CsKSSe (P3m1) was studied in DFT-PBEsol, where its atomic volume equals 36.1 Å³/atom. Within PET-OMat-S (machine-learned potential), CrTa5 (C2/m) (under uniaxial strain of -1% in the [001] direction) is found to have an atomic volume of 17.2 Å³/atom. TaW5 (Cmmm) (pressure: 6 GPa) was studied in DFT-HSE06, where its atomic volume equals 15.8 Å³/atom. Within DFT-HSE06, CdPbSn2Te4 (P2/m) (under uniaxial strain of -0.8% in the [001] direction) is found to have an atomic volume of 31.6 Å³/atom. SSeTlY (P-6m2) (under uniaxial strain of -3.6% in the [0001] direction) was studied in LC-ωPBE, where its atomic volume equals 26.9 Å³/atom. Experimentally, SrTa2O6 (Pnma) has a volume of 13.12 Å³/atom (diffraction). strontium metatantalate (SrTa2O6) (P4/mmm) was studied in DFT-r2SCAN, where its atomic volume equals 13.7 Å³/atom. In experiments on unstrained AlN (P63mc), the volume is 10.43 Å³/atom (diffraction). rock-salt aluminium nitride (ε_biax = -0.5% in the (001) plane) was studied in PET-OMat-S (machine-learned potential), where its atomic volume equals 8.4 Å³/atom. S4Te2Zr3 (P3m1) was studied in rVV10, where its atomic volume equals 25.8 Å³/atom. Pd3In (Pm-3m) (+0.8% uniaxial strain along [110]) was studied in DFT-HSE06, where its atomic volume equals 16.1 Å³/atom. Within DFT-HSE06, H4Lu2S2Sr (I4/mmm) (under uniaxial strain of -0.5% in the [100] direction) is found to have an atomic volume of 14.6 Å³/atom. Within r2SCAN+D3(BJ), Al9TaTi2 (Fmmm) is found to have an atomic volume of 15.4 Å³/atom. phosphorus(III) fluoride (PF3) (Ama2) was studied in rVV10, where its atomic volume equals 16.7 Å³/atom. Ag3Zn5 (Cmmm) was studied in MACE-MPA-0 (machine-learned potential) (remark: doubtful: it relaxed to a cell whose proportions differ from the given one's by over 8%), where its atomic volume equals 15.8 Å³/atom. Within r2SCAN+SOC, Cu6InGa (P-6m2) is found to have an atomic volume of 13.0 Å³/atom. Experimentally, Nb (Im-3m) has a volume of 18.07 Å³/atom (diffraction). columbium (Nb) (Fd-3m) was studied in DFT (LDA), where its atomic volume equals 17.9 Å³/atom. GaInPd2 (Cmmm) was studied in DFT-PBEsol, where its atomic volume equals 15.8 Å³/atom. Ba3S4Sn (Pmm2) (pressure: 8 GPa) was studied in HSE12s+SOC, where its atomic volume equals 26.0 Å³/atom. Within PET-OMat-S+D3(BJ) (machine-learned potential), BaP (Immm) is found to have an atomic volume of 34.4 Å³/atom. Hg3SSe2 (P3m1) (under uniaxial strain of -0.8% in the [11-20] direction) was studied in PBE0, where its atomic volume equals 28.1 Å³/atom. As2GePb (I-42d) was studied in DFT-r2SCAN, where its atomic volume equals 26.6 Å³/atom. Cu2GeO4 (C2/c) was studied in MACE-MPA-0+D3(BJ) (machine-learned potential), where its atomic volume equals 11.1 Å³/atom. Experimentally, CuAl2 (I4/mcm) has a volume of 14.96 Å³/atom (diffraction). Within DFT-PBEsol, CuAl2 (Cmcm) is found to have an atomic volume of 14.2 Å³/atom. Experimentally, unstrained ZrTiSe4 (P2/m) has a volume of 23.13 Å³/atom (diffraction). ZrTiSe4 (P2/m) (+3% biaxial strain in the (100) plane) was studied in r2SCAN+D3(BJ), where its atomic volume equals 24.7 Å³/atom. Within DFT-PBEsol, BaO3Sn2 (C2/c) is found to have an atomic volume of 20.3 Å³/atom. Within HSEsol, Cu2Ga2ScY (P-3m1) (pressure: 3 GPa) is found to have an atomic volume of 17.0 Å³/atom. half-Heusler PdSbY (ε_biax = -2.4% in the (001) plane) was studied in DFT-r2SCAN, where its atomic volume equals 23.1 Å³/atom. SbZr3 (Pm-3m) was studied in DFT (LDA), where its atomic volume equals 21.0 Å³/atom. Within DFT-HSE06, CdMg3Se4 (Pmm2) is found to have an atomic volume of 26.9 Å³/atom. Al3CuP2Se2 (P-4m2) was studied in DFT-r2SCAN, where its atomic volume equals 21.1 Å³/atom. Cd5HgSe2Te4 (C2) was studied in DFT-PBEsol, where its atomic volume equals 32.1 Å³/atom. Within PET-OMat-S (machine-learned potential), Au2MgSrZn2 (P-3m1) is found to have an atomic volume of 21.5 Å³/atom. SrCa5As3At3 (Cm) (at 6 GPa) was studied in DFT-PBEsol, where its atomic volume equals 27.7 Å³/atom.